DFT results

Formula	Symmetry	Case	Theory	Average volume per atom [Å³/atom]	experimental value
Hf4CdGaN2	P-6m2	-	PET-OMat-S (machine-learned potential)	16.3	-
tetragonal Ti₈CoPd₃	P4/mmm	+3% biaxial strain parallel to (110)	MACE-MPA-0 (machine-learned potential)	15.9	-
monoclinic ordered Ba₀.₅Ca₀.₅Se₀.₅Te₀.₅	P2₁/m	Pm ordered phase, 50% dissimilar pairs	DFT-r2SCAN	34.5	-
cubic BaAgAlH₆	F4̄3m	-	DFT (LDA)	12.3	-
monoclinic magnesium phosphide	C2/m	-	DFT-PBEsol	19.7	Mg3P2 (Pn-3m): volume = 20.75 Å³/atom (diffraction)
monoclinic Mg₃Al₂P₄	C2/c	at 6 gigapascals	DFT-r2SCAN	18.1	-
cubic pyrochlore calcium pyrotantalate	-	-	SCAN	12.9	volume = 12.67 Å³/atom (diffraction)
AuNi2InSb	P3m1	-	PET-OMat-S (machine-learned potential)	17.5	-
FePdS2	P-6m2	at 4 GPa	PET-OMat-S (machine-learned potential)	14.9	-
Lu2CCl2	R-3m	+2% uniaxial strain along [1-100]	rev-vdW-DF2	20.3	-
TaNb4Ru5	P2/m	at 7.5 GPa	PET-OMat-S (machine-learned potential)	15.6	-
AlSiO3	P-31m	+0.5% biaxial strain in the (0001) plane	PET-MAD-S 1.6 (machine-learned potential)	10.8	-